DFT results

## Re3SnS6Se2 (No. 156)
rVV10 results
mean atomic volume: 21 Å³/atom

## B2 PtAl (Pm-3m)
PET-OMAD-S (machine-learned potential) results
mean atomic volume: 14 Å³/atom

## MgYScNi2 (No. 119)
PBEsol results
formation energy: -0.3 eV atom⁻¹

## Hf3TaSe6Te2 (No. 10)
r2SCAN+D3(BJ) results
crystallographic density Dx: 7.766 g cm⁻³
mean nearest-neighbour distance: 2.674 Å
lattice constant a: 6.465 Å
lattice constant b: 3.720 Å
cell parameter along the c axis: 12.85 Å
β (conventional cell): 90.46 deg

## W6B3C (Amm2)
rVV10 results
formation energy: 0.0 eV atom⁻¹

## CaCu4P2 (No. 166), +1% biaxial strain in the (0001) plane, other dimensions held
HSE06 results
lowest zone-center optical phonon frequency (negative if imaginary): 71.06 cm⁻¹

## BaSr2S3 (No. 71)
HSE06 results
calculated smallest direct gap: 2.619 eV

## ordered Ba0.5Ca0.5AuP (No. 164)
HSE06 results
mean atomic volume: 23 Å³/atom

## Sn7C (No. 215)
PET-OMAD-S (machine-learned potential) results
shear modulus (VRH average): 18.09 GPa
isotropic Young's modulus in the Voigt–Reuss–Hill (VRH) scheme: 48.70 GPa
maximum zone-centre vibrational frequency of the computational cell: 431.4 cm⁻¹
enthalpy of mixing ΔH_mix with respect to pure Fd-3m carbon and Fd-3m tin: 350.0 meV per atom
Poisson's ratio νH in the Hill approximation: 0.346
theoretical Vickers hardness (Hv, empirical model): 2.731 GPa

## 2H delafossite CuAlO2, +2% biaxial strain in the (11-20) plane
r²SCAN results
remark: without LO-TO splitting
highest-frequency Γ mode without LO–TO splitting: 835 cm⁻¹
expt.: unstrained CuAlO2 (delafossite 3R, R-3m): highest zone-centre phonon 773 cm⁻¹ (powder, 300 K, Raman spectroscopy)

## In3AlSb2As2 (C2), at 2 GPa
vdW-DF-cx results
calculated energy band gap: 0.3 eV

## AlBNP (No. 25), +1.2% uniaxial strain along [001]
HSE06 results
calculated energy band gap: 0.0 eV

## Ru2PtNi (No. 65), +2.4% biaxial strain in the (100) plane, other dimensions held
LAK results
DOS near EF (about ±0.2 eV): 1.564 states/eV per atom
average vF: 3.424 10⁵ m/s
E_strain: 24.93 meV per atom
mean in-plane stress σ∥ (positive = tensile): 11.39 GPa

## LiSc2NbO6 (No. 146)
r²SCAN results
remark: doubtful
electron band mass: 2.48 m0

## AlSiCN (P3m1), -1.2% biaxial strain in the (0001) plane
HSE06+BSE results
n_BSE(589 nm): 2.493

## W5Ag (No. 65), +1% biaxial strain in the (001) plane
r2SCAN+D3(BJ)+SOC results
mean atomic volume: 16 Å³/atom

## ordered In0.75Ga0.25P0.75As0.25 (No. 38)
LDA results
calculated energy band gap: 0.4 eV

## Zr4C3N (No. 221)
PBEsol results
formation energy: -1.2 eV atom⁻¹

## NaAcSbH (P-6m2)
r2SCAN+SOC results
remark: doubtful: it includes the strain energy of another functional's geometry
formation energy: -0.8 eV atom⁻¹

## NbVTa2 (No. 225)
MACE-MPA-0 (machine-learned potential) results
shear modulus (VRH average): 39.22 GPa
isotropic Young's modulus in the Voigt–Reuss–Hill (VRH) scheme: 109.5 GPa
C11: 249.4 GPa
C12: 140.3 GPa
C44: 31.38 GPa
Poisson's ratio νH in the Hill approximation: 0.397

## Pb3Bi2Te6 (R-3m)
HSE06 results
calculated energy band gap: 1.0 eV

## MnRe3Ga4Si4 (No. 107), +1.5% uniaxial strain along [110]
PET-MAD-S 1.6 (machine-learned potential) results
remark: without LO-TO splitting
highest-frequency Γ mode without LO–TO splitting: 434 cm⁻¹

## Cd2In2O5 (R3m)
MACE-MPA-0 (machine-learned potential) results
shear modulus (VRH average): 26.12 GPa
isotropic Young's modulus in the Voigt–Reuss–Hill (VRH) scheme: 72.92 GPa
C11: 157.9 GPa
C12: 118.4 GPa
C13: 79.58 GPa
C33: 179.4 GPa

## YHSe2 (Pmn21)
LDA results
formation energy: -1.2 eV atom⁻¹